At the HSE06 hybrid DFT level, a V_Se⁰ center (site 2 of 7) in MgZn₆Se₇ (No. 160) (42-site supercell) shows a computed max. energy gap near EF of 2.222 eV and a computed HOMO-LUMO energy gap ΔEHL of 2.222 eV. According to HSE06 hybrid DFT, a Na_Sr center in SrCuSeF (No. 129) (12.5% Na doping) has a computed max. energy gap near EF of 2.336 eV and a computed HOMO-LUMO energy gap ΔEHL of 0.000 eV. In experiments on SrCuSeF (P4/nmm), the band gap is 2.8 eV (film, UV-vis-NIR optical transmission). According to HLE16, a V_N⁰ center (next to 2 Al, 3 In and 1 Sc) in Sc₄In₃AlN₈ (No. 6) (32-site supercell) has a computed max. energy gap near EF of 0.846 eV and a computed HOMO-LUMO energy gap ΔEHL of 0.000 eV. According to M11, a Ca_Zn center in stannite Cu₂ZnSnS₄ (1 of 4 replaced) has a computed max. energy gap near EF of 5.911 eV and a computed HOMO-LUMO energy gap ΔEHL of 5.911 eV. At the HSE06 hybrid DFT level, a Zn_Mg⁰ center (site 1 of 2) in Mg₂Cd₃Zn₃O₈ (No. 6) (32-site supercell) shows a computed max. energy gap near EF of 1.968 eV and a computed HOMO-LUMO energy gap ΔEHL of 1.968 eV. At the HSE06 hybrid DFT level, Ge₅Si₃ (No. 115) shows a computed max. energy gap near EF of 0.989 eV and a computed HOMO-LUMO energy gap ΔEHL of 0.989 eV. At the HSE06+D3(BJ) level, WMo₄Se₁₀ (No. 8) shows a computed max. energy gap near EF of 1.413 eV and a computed HOMO-LUMO energy gap ΔEHL of 1.413 eV. In the lab, Mo0.8W0.2Se2 (alloy, P63/mmc) shows a smallest direct gap of 1.55 eV (single crystal, 300 K, A exciton transition energy, exciton binding not added, piezoreflectance). According to PBE0, Na₄MoN₂O₂ (No. 2) has a computed max. energy gap near EF of 4.202 eV and a computed HOMO-LUMO energy gap ΔEHL of 4.202 eV. According to DSH, In₄GaAl₃P₈ (No. 6) has a computed max. energy gap near EF of 2.082 eV and a computed HOMO-LUMO energy gap ΔEHL of 2.082 eV. At the r2SCAN meta-GGA level, a Pb_Sn center (site 1 of 2) in MgZnSn₂As₄ (No. 82) (1 of 10 replaced) shows a computed max. energy gap near EF of 0.526 eV and a computed HOMO-LUMO energy gap ΔEHL of 0.526 eV. According to evGW0@r²SCAN, a Zn_Cd center in Cd₂HgS₂Te (No. 119) (1 of 10 replaced) has a computed max. energy gap near EF of 0.761 eV and a computed HOMO-LUMO energy gap ΔEHL of 0.761 eV. According to HSE06 hybrid DFT, Ni substituting for S in GaS (R-3m) (1 in 14) has a computed max. energy gap near EF of 1.801 eV and a computed HOMO-LUMO energy gap ΔEHL of 1.801 eV. Experimentally, GaS (3-layer polytype, R-3m) has a band gap of 2.55 eV (film, room-temperature photoluminescence). According to HSE06 hybrid DFT, P substituting for As in Ga2Al2AsSb3 (C2) (1 in 4) has a computed max. energy gap near EF of 1.339 eV and a computed HOMO-LUMO energy gap ΔEHL of 1.339 eV. At the PBEsol+D3(BJ) level, a La_Sr center in LiSrBO₃ (No. 14) (1 of 4 replaced) shows a computed max. energy gap near EF of 3.539 eV and a computed HOMO-LUMO energy gap ΔEHL of 0.357 eV. In the lab, LiSrBO3 (P21/c) shows an optical gap of 5.81 eV (powder, Gd-doped phosphor study, sol-gel, diffuse reflectance). At the SCAN+rVV10 level, a V_Si⁰ center (site 2 of 2) in ZrSi₃O₈ (No. 65) (24-site supercell) shows a computed max. energy gap near EF of 3.833 eV and a computed HOMO-LUMO energy gap ΔEHL of 0.000 eV. According to HSE06 hybrid DFT, Re substituting for Ta in Ba4Ta2O9 (P63/m) (1 in 4) has a computed max. energy gap near EF of 2.351 eV, a computed HOMO-LUMO energy gap ΔEHL of 1.344 eV, a cell spin magnetic moment of 2 μ_B and a largest single-site spin moment (m_max) of 1.534 μ_B.